Bi2WO6 (BWO) in Aea2 (-1.6% [001] uniaxial strain) was studied in GGA-PBEsol, where its unit-cell parameter a equals 5.491 angstrom, its b lattice parameter equals 16.52 angstrom, its lattice parameter c equals 5.388 angstrom, its density ρ equals 9.484 g cm⁻³, its average nearest-neighbour interatomic distance equals 2.000 angstrom and its minimum first-shell distance around W equals 1.805 angstrom. Experiment gives Bi2WO6 (Aea2) a = 5.461 Å (nanostructure, powder XRD, on the paper's own axes). Experiment gives unstrained Bi2WO6 (Pca21) a density of 9.5 g/cm³.